Simulation summary

VASP (PBEsol with hybrid band edges) gives a crystal of GaAs grown at anion share 0.5 and a temperature of 800 °C, with beryllium doping of 10^17.4 per cm³ a log₁₀ of the free-hole density n_h in cm⁻³ of 17.36 and a dopant chemical potential relative to saturation of -1.11 eV.
DFT-HSE06 predicts that In4TiGe3O14 [P21] has a calculated minimum direct energy gap of 3.28 eV.
DFT-r2SCAN gives Lu2NiIr [No. 225] a volume of 18.1 Å3/atom.
DFT-HSE06 gives CuAu-ordered Ga2AsP [P-4m2] a calculated electronic band gap of 1.87 eV. Experiment gives Ga2AsP (alloy, F-43m) a band gap of 2.0 eV (300 K).